First-principles data

Li$_{3}$Br$_{2}$I in I4/mmm, No. 139 by PBEsol => mean electron effective mass 0.34 m_e
lanthanum orthoferrite (LaFeO$_{3}$) in R$\bar{3}$c, No. 167, spins antiparallel between neighbouring (0001) planes by PBEsol => largest spin moment on one atom 3.653 μB; vs lab value: LaFeO3 (orthorhombic perovskite, Pnma): ordered moment = 4.6 μB (for Fe)
gallium(II) sulfide (GaS), two-dimensional crystal, in-plane uniaxial ε = +1.5%, ⊥ shortest lattice translation by PBE0@PBE => calculated band gap 3.79 eV
Zn$_{15}$Fe$_{8}$Nb$_{6}$ in Fm$\bar{3}$m, No. 225 by PBE => largest spin moment on one atom 1.570 μB
W$_{2}$NbTaS$_{8}$ in P$\bar{6}$m2, No. 187 by GFN1-xTB (tight binding) => elastic constant C33 89.94 GPa, elastic constant C44 4.67 GPa, Poisson's ratio (Hill average) 0.322
stannic oxide (SnO$_{2}$) in P6$_{3}$mc, No. 186 by PBE+D3(BJ) => calculated band gap 1.63 eV; vs lab value: SnO2 (rutile, P42/mnm): band gap = 3.5 eV
ordered PbS$_{0.5}$Se$_{0.5}$ in R$\bar{3}$m, No. 166 by revPBE => volume 29.6 Å³/atom
Ni$_{2}$CoMn in Pmmm, No. 47 by PBEsol (remark: not the ground state) => longest distance from Ni to its first shell of neighbours 2.526 Å
BiSbSTe$_{2}$ in R3m, No. 160 by optB88-vdW => volume 32.5 Å³/atom
Na4SnO4 in P-1, -1% uniaxial strain along [001] by PBE0@PBE => calculated smallest direct gap 4.395 eV
GeSb2Se4, sheet by PBE (remark: doubtful) => electron affinity 4.84 eV
ZnCd$_{2}$MgO$_{4}$ in P3m1, No. 156, (0001) plane strained biaxially by -3% by PBEsol => strain normal to the (0001) plane 2.810 %